Within r2SCAN+D3(BJ), NaO2Cl (C2/c) is found to have a minimum optical phonon frequency ω_min at the Γ point (imaginary modes negative) of 81.77 cm-1, an average high-frequency dielectric constant of 2.600 and an isotropically averaged refractive index n(λ → ∞) of 1.612. Within Stillinger-Weber (force field), ZnCd3S3Te (Pm, #6) ((010)-plane biaxial strain: +0.5%) is found to have a minimum optical phonon frequency ω_min at the Γ point (imaginary modes negative) of 78.90 cm-1. HfMgN2 (R-3m, #166) (-1.5% [0001] uniaxial strain) was studied in OFR2, where its mean atomic volume equals 10.9 Å3/atom. Within MACE-MPA-0+D3(BJ) (machine-learned potential), Bi2Te3 (bismuth telluride) (R-3c, #167) is found to have a mean atomic volume of 36.6 Å3/atom. Experiment gives Bi2Te3 (R-3m) a volume of 33.87 Å³/atom (diffraction). GaRh2V (P4/mmm, #123) was studied in HISS, where its electronic density of states near the Fermi level (within about 0.2 eV) equals 0.452 states/eV per atom and its average Fermi velocity equals 6.331 10⁵ m/s. Cu2SrBaS2F2 (P4mm, #99) (under +2.4% shear between [110] and [001]) was studied in PET-MAD-S 1.6 (machine-learned potential), where its strain-induced change in total energy equals 1.131 meV atom⁻¹ and its shearing stress equals 0.877 GPa. Within LDA, AlMoB4 (P6/mmm, #191) is found to have a mean atomic volume of 8.3 Å3/atom. CuBaGe3 (I4mm, #107) was studied in PBEsol+D3, where its electronic density of states near the Fermi level (within about 0.2 eV) equals 0.228 states/eV per atom. Pb2AgLiI6 (R3, #146) (under an applied pressure of 2 GPa) was studied in HSE06, where its computed energy band gap equals 3.18 eV. Within PBEsol, Si4S7O (P1, #1) (remark: doubtful: the result may have an error that comes from the set-up or the analysis) is found to have a mean first-shell distance at the Si site of 2.041 Å. Within PBEsol, Pb2SeTe (R-3m) (+3% biaxial strain in the (0001) plane) is found to have a mean atomic volume of 31.6 Å3/atom. Cs2AsCl5 (I4mm, #107) was studied in PBEsol (remark: without LO-TO splitting), where its highest-frequency Γ mode without LO–TO splitting equals 363 cm-1. Lu2C3N6 (C2/m, #12) (same cell size and shape as Y2C3N6) was studied in r2SCAN, where its mean NN distance equals 1.426 Å and its ⟨d⟩ from the Lu site to its 7 NNs equals 2.427 Å. ZnHgCd2Se4 (Amm2, #38) was studied in PET-OMAD-S (machine-learned potential), where its enthalpy of formation equals -0.48 eV/atom. InCdMoF6 (P312, #149) was studied in r2SCAN+rVV10 (remark: doubtful: it relaxed to a cell whose proportions differ from the given one's by over 8%), where its magnetization M equals 0.33 μB per atom. Within PBEsol, TlLuSSe (P-6m2, #187) is found to have a Debye temperature derived from elastic moduli of 209.8 K. Rh5WMo2 (Amm2, #38) was studied in PBEsol, where its enthalpy of formation equals -0.24 eV/atom. Within PBEsol, Ca4La4IrRu (I4/mmm) (+1% biaxial strain in the (001) plane) (remark: without LO-TO splitting) is found to have a highest-frequency Γ mode without LO–TO splitting of 218 cm-1. Hg2Cd2MgS5 (R3m, #160) was studied in AM05, where its enthalpy of formation equals -0.55 eV/atom. AlPd2Cu (Fm-3m) was studied in HSE06, where its mean atomic volume equals 13.7 Å3/atom. Within BLYP, W5Mo3 (Pmm2, #25) is found to have an electronic density of states near the Fermi level (within about 0.2 eV) of 0.429 states/eV per atom. Zn4HgTe4S (I-4, #82) was studied in DSH, where its computed minimum direct band gap equals 1.979 eV. Within r2SCAN, ScInCu2Se3S (P1, #1) is found to have a minimum optical phonon frequency ω_min at the Γ point (imaginary modes negative) of 56.83 cm-1. HfGa3 (Fmmm) was studied in HSE06, where its electronic density of states near the Fermi level (within about 0.4 eV) equals 0.221 states/eV per atom. Within rVV10, Sb4Se3 (R-3m) (+2% uniaxial strain along [1-100], other dimensions held) (remark: without LO-TO splitting) is found to have a highest-frequency Γ mode without LO–TO splitting of 178 cm-1. CuNb5 (Cmmm, #65) was studied in MACE-MPA-0 (machine-learned potential) (remark: without LO-TO splitting), where its highest-frequency Γ mode without LO–TO splitting equals 219 cm-1. Within r2SCAN, CaCd3O4 (Cmmm) is found to have an enthalpy of formation of -1.76 eV/atom. Within RS-DDH, Bi2BaO4 (C2/m, #12) ((100)-plane biaxial strain: +2.4%) is found to have a computed minimum direct band gap of 4.245 eV. Within LDA, Y2Pt3CuAl2 (P3m1) is found to have an enthalpy of formation of -1.02 eV/atom. SrBaF4 (P4/mmm, #123) (1/1 SL) was studied in r2SCAN, where its isotropic average of the lattice thermal conductivity tensor at 300 K equals 5.789 W/mK, its κL perpendicular to c at 300 K equals 6.123 W/mK, its lattice thermal conductivity parallel to c (300 K) equals 5.121 W/mK and its directionally averaged lattice thermal conductivity at 300 K without isotope scattering equals 5.800 W/mK. Within PET-OMAD-S (machine-learned potential), Al2AgV (P4/mmm, #123) is found to have an elastic constant C44 of 45.58 GPa, a Poisson's ratio νH in the Hill approximation of 0.354, a longitudinal sound speed in the polycrystalline material of 5.549 km s⁻¹, a transverse wave speed cT in a polycrystalline solid of 2.636 km s⁻¹ and a Debye temperature derived from elastic moduli of 358.4 K. Be2Li3NaS4 (Cm, #8) (under an applied pressure of 8 GPa) was studied in DSH, where its computed minimum direct band gap equals 5.989 eV.